Simulation summary

In the lab, CoTbO3 (Pnma) shows a volume of 10.42 Å³/atom (diffraction). Calculations on orthorhombic perovskite CoTbO3 with DFT (PBE) yield a mean atomic volume of 10.6 Å³/atom.
Calculations on Ru4NdKP4 (C2/m, no. 12) with DFT (PBEsol) yield a mean atomic volume of 17.1 Å³/atom.